Simulation summary

PW91 predicts that half-Heusler MgCuBi (+0.75% biaxial strain parallel to (110)) has a N(E) within ~0.2 eV of E_F of 0.195 states/eV per atom and a mean Fermi speed of 7.592 10⁵ m/s.

PBEsol predicts that Ga-I ((100) plane strained biaxially by +1%, remaining dimensions unchanged) (remark: doubtful: the k-mesh, or the interpolation on it, may be too coarse) has a minimum optical phonon frequency ω_min at the Γ point (imaginary modes negative) of 69.24 cm^-1.

PBE gives Nd₃Co₃Bi₄ (space group I4̄3d) a formation energy per atom of -0.4 eV/atom.

r2SCAN+rVV10 predicts that SnSb₂Te₄ (space group R3̄m) has a calculated minimum vertical band gap of 0.185 eV.

PET-OMAD-S (machine-learned potential) predicts that Ca₂LiGe (space group F4̄3m) has a minimum optical phonon frequency ω_min at the Γ point (imaginary modes negative) of 104.4 cm^-1.

PBEsol gives beta-WSi₂ a minimum optical phonon frequency ω_min at the Γ point (imaginary modes negative) of 153.7 cm^-1.

r2SCAN+rVV10 gives Ba₂FeMoSe₆ (space group I4/m) a N(E) within ~0.2 eV of E_F of 0.794 states/eV per atom, a spin polarisation in the vicinity of the Fermi level of 2.79 % and a maximum local spin moment of 3.157 μB.

PBE predicts that Pb₂HfSnO₆ (space group P4/mmm) (under 2.5 GPa) has a length of lattice vector a of 4.134 angstrom, a cell parameter along the c axis of 8.191 angstrom, a density ρ of 9.578 g cm⁻³, a mean nearest-neighbour (NN) spacing of 2.219 angstrom, a shortest O–neighbor distance in the first coordination shell of 2.025 angstrom and a distance from O to its farthest first-shell neighbor of 2.071 angstrom.

PBEsol gives TiC (space group P6₃/mmc) a density of states at the Fermi level of 0.259 states/eV per atom.

optB88-vdW predicts that In₃As₂Sb (space group Imm2) has a mean atomic volume of 32 A^3/atom.

LDA gives KSbO₃ (space group R3̄) a mean atomic volume of 15 A^3/atom. As measured, it has a volume of 15.11 Å³/atom (diffraction).

rev-vdW-DF2 gives HfMoSe2Te2 (space group P3m1) a N(E) within ~0.2 eV of E_F of 0.338 states/eV per atom.